According to GGA-PBE, wurtzite AlSb (-2% isotropic strain within the (10$\bar{1}$0) plane) (remark: without LO-TO splitting) has a highest zone-center phonon frequency of 324 cm-1. Measurements on unstrained AlSb (F-43m) find a highest zone-centre phonon of 319 cm⁻¹ (infrared reststrahlen reflectivity).
At the GGA-PBEsol level, ordered Cd$_{0.5}$Zn$_{0.5}$S (P3m1) (at the lattice parameters of CdZnSe$_2$) (remark: without LO-TO splitting) shows a highest zone-center phonon frequency of 264 cm-1.